[WC] ordered Zr0.75Ti0.25S2 (space group R-3m): E_f = -1.6 eV atom⁻¹
[LDA] Y-Al compound YAl2 (space group P6/mmm): E_f = -0.5 eV atom⁻¹ [experiment: YAl2 (Fd-3m): formation enthalpy -160 kJ/mol (give or take 0.026, at 298 K, by high-temperature Calvet calorimetry)]